{"compound": "Mn4SeTe3", "space_group": "P4mm", "method": "PBE+D3(BJ)", "remark": "not the ground state", "formation energy from the elements [eV per atom]": -0.12}
{"compound": "indium gallium aluminum phosphide In2Ga3AlP6", "space_group": "P3m1", "method": "SevenNet-0 (machine-learned potential)", "formation energy from the elements [eV per atom]": -0.37}
{"compound": "rhombohedral SbI3", "space_group": "R-3", "measured": "formation enthalpy -100.4 kJ/mol, or -0.2601 eV/atom (298 K)", "method": "PBE+D3", "formation energy from the elements [eV per atom]": -0.66}
{"compound": "intermetallic HfAu2", "space_group": "I4/mmm", "method": "GGA-PBE", "remark": "doubtful: it includes the strain energy of another functional's geometry", "formation energy from the elements [eV per atom]": -0.55}
{"compound": "In3Ga4As7", "space_group": "R3m", "method": "PET-MAD-S 1.6 (machine-learned potential)", "formation energy from the elements [eV per atom]": -0.39}
{"compound": "Cr2OSI2", "space_group": "Pmm2", "method": "r2SCAN+rVV10", "formation energy from the elements [eV per atom]": -1.14}
{"compound": "iron gallium antimonide Fe6GaSb", "space_group": "P-6m2", "system": "ferromagnetic", "method": "DFT-LDA", "remark": "doubtful: it includes the strain energy of another functional's geometry", "formation energy from the elements [eV per atom]": 0.04}
{"compound": "intermetallic CaGa2", "space_group": "P6/mmm", "measured": "CaGa2 (P63/mmc): formation enthalpy -116 kJ/mol (give or take 0.05, at 298 K, by liquid-gallium solution calorimetry)", "method": "PET-OMat-S (machine-learned potential)", "remark": "doubtful: it relaxed to a cell whose proportions differ from the given one's by over 8%", "formation energy from the elements [eV per atom]": -0.48}
{"compound": "strontium hafnium zirconium oxide Sr2HfZrO6", "space_group": "Amm2", "method": "GGA-PBE", "formation energy from the elements [eV per atom]": -3.33}
{"compound": "tin zinc sulfide Sn2ZnS3", "space_group": "P-3m1", "method": "GGA-PBE", "formation energy from the elements [eV per atom]": -0.40}
{"compound": "cerium palladium silicide CePd2Si2", "space_group": "I4/mmm", "method": "GGA-PBEsol", "formation energy from the elements [eV per atom]": -0.94}
{"compound": "strontium palladium arsenide SrPd2As2", "space_group": "I4/mmm", "method": "GGA-PBE", "formation energy from the elements [eV per atom]": -0.77}